| compound | symmetry | system | functional | remark | result | experimental value |
|---|---|---|---|---|---|---|
| monoclinic CoPd | C2/m | - | DFT (r2SCAN) | - | calculated bandgap energy 0.00 eV | Pd0.5Co0.5 (alloy): band gap 0 eV (metallic, no gap) |
| tetragonal AlPO4 | I-4 | point defect Ge_{P}, 1 in 5 | DFT (PBEsol) | - | lattice parameter a 5.125 Å; unit-cell edge length c 7.551 Å; average of the 4 shortest interatomic distances from the doping site 1.737 Å; per-atom volume change ΔV/V_0 4.760 % | - |
| orthorhombic ordered InTe0.5Se0.5 | Pmn2_1 | freestanding sheet, 1 layer | rev-vdW-DF2 | - | electron affinity 4.48 eV | - |
| tetragonal Hf2N2O | I4/mmm | - | DFT (r2SCAN) | - | formation energy -2.54 eV/atom | - |
| BaSrAu4O8 | I-4 | - | MACE-MPA-0 (machine-learned potential) | - | formation energy -1.20 eV/atom | - |
| CdSnHg2TeS3 | I4/mmm | - | SevenNet-l3i5 (machine-learned potential) | doubtful: the cell and its end members may not have kept one structure | mixing energy relative to CdSnHg2Te4 and CdSnHg2S4 in the P4/mmm structure 15.51 meV/atom | - |
| RuIrCo | P3m1 | (11-20) surface, 6.6 Å film | DFT-LDA | - | near-Fermi-level density of states (DOS, window half-width ≈ 0.2 eV) 1.383 states/eV per atom; spin polarisation in the vicinity of the Fermi level -10.49 %; maximum local spin moment 1.484 μB | - |
| cubic Co(001) | Fm-3m | 12.1 Å film | DFT (PBEsol) | - | near-Fermi-level density of states (DOS, window half-width ≈ 0.2 eV) 1.159 states/eV per atom; spin polarisation in the vicinity of the Fermi level -74.53 %; maximum local spin moment 1.812 μB | - |
| orthorhombic ordered Ga0.8Al0.2Sb | Imm2 | - | PET-OMat-S (machine-learned potential) | - | θ_D^el 257.2 K | - |
| trigonal ordered HgS0.5Se0.5(11-20) | P3m1 | 8.5 Å film | DFT (PBEsol) | - | IP 5.47 eV | - |
| tetragonal BaPbTi2O6 | I4mm | point defect F_{O} (next to 1 Ti), 1 in 18 | DFT (r2SCAN) | - | calculated largest energy gap near the Fermi level 2.361 eV; calculated occupied-unoccupied gap 0.000 eV | - |
| Ru2PtNi | Pmmm | - | optB88-vdW | - | atomic volume 13.7 Å3/atom | - |
| α-AlH3 | - | - | DFT (r2SCAN) | - | calculated bandgap energy 3.24 eV | optical gap 3.72 eV (powder, UV-vis diffuse reflectance absorption edge) |
| rhombohedral KInS2(11-20) | R-3m | 7.8 Å film | DFT (r2SCAN) | - | mean nearest-neighbour distance 2.679 Å; height difference between the highest and lowest nuclei in the film 7.193 Å; minimum interatomic distance 2.489 Å | - |
| TiTaRu2 | P4/mmm | (110) surface, 6.5 Å film | DFT (PBEsol) | - | surface energy γ 2.59 J m⁻² | - |
| Bi2AsSb3Se4Te5 | - | sheet | vdW-DF-C09 | doubtful: it includes the strain energy of another functional's geometry | mixing energy relative to isostructural Bi3Sb3Se4Te5 and As3Sb3Se4Te5 sheets 7.193 meV/atom | - |
| tetragonal VNbO4(100) | I-4m2 | 7.7 Å film | DFT (PBEsol) | - | WF 4.44 eV | - |
| B20 CoSi(001) | - | 6.6 Å film | PW91 | doubtful: it includes the strain energy of another functional's geometry | surface energy γ 1.83 J m⁻² | - |
| trigonal Pb3Hf2TiO9 | P3m1 | - | DFT (PBEsol) | - | direction-averaged optical dielectric constant 6.575; directionally averaged long-wavelength refractive index 2.564; optical birefringence (extraordinary minus ordinary) -0.070 | - |
| orthorhombic CsEuSi4 | Pmmm | point defect In_{Si} (8-fold site), 1 in 16 | DFT (PBEsol) | - | substitutional energy 0.31 eV | - |
| orthorhombic ordered PdSi0.5Ge0.5 | Pmc2_1 | - | PET-OMat-S (machine-learned potential) | - | atomic volume 15.9 Å3/atom | - |
| orthorhombic MgSn3O4 | Amm2 | - | PBEsol+D3 | without LO-TO splitting | ω_max(Γ) 561 1/cm | - |
| Sn | - | (110) thin film, about 10 Å thick, with In for the outermost Sn | DFT (PBEsol) | - | WF 4.12 eV | - |
| orthorhombic TaW | Cmmm | neutral point defect Ta_{W}, 32-atom cell, W-rich | DFT (PBE) | - | E_form 0.21 eV | - |